ordered Hf0.5Ti0.5S2 in P-3m1; rVV10; computed energy band gap: 0.28 eV
ordered BeSe0.5Te0.5 in I-42d; r2SCAN; average electronic part of the relative permittivity: 6.320; directionally averaged long-wavelength refractive index: 2.514; linear birefringence (e-ray index minus o-ray index): 0.004
BaAuIn2Ge in I4mm, using the BaAuAl2Ge cell parameters; r2SCAN; mean nearest-neighbour distance: 2.735 Å; mean bond length between the In site and its 4 nearest neighbours: 2.745 Å
hexagonal close-packed Ti, biaxial ε_∥ = +1%, (10-10) plane; HSE06; density of electronic states g(E) within roughly 0.2 eV on either side of the Fermi level: 0.561 states/eV per atom; mean magnitude of the group velocity on the Fermi surface: 4.208 10⁵ m/s
LaPd4Zn in Cmmm; PBEsol+DMFT; long-time d-shell moment in the paramagnet (maximum over sites): 0.004 Bohr magnetons; largest instantaneous d-shell magnetic moment: 0.609 Bohr magnetons; quasiparticle mass enhancement: 1.006
KTlTeSe4 in Cm, biaxial ε_∥ = +1.6%, (001) plane; r2SCAN+SOC; computed lowest direct band-gap energy E_dir: 1.099 eV
Ge2Si2C in R3m, biaxial ε_∥ = +1.2%, (0001) plane; SCAN; density of electronic states g(E) within roughly 0.2 eV on either side of the Fermi level: 0.099 states/eV per atom
BaTiO3 in P2_1/m; r2SCAN; atomic volume: 17.8 A^3/atom; vs measured: BaTiO3 (R3m): volume = 12.83 Å³/atom (diffraction)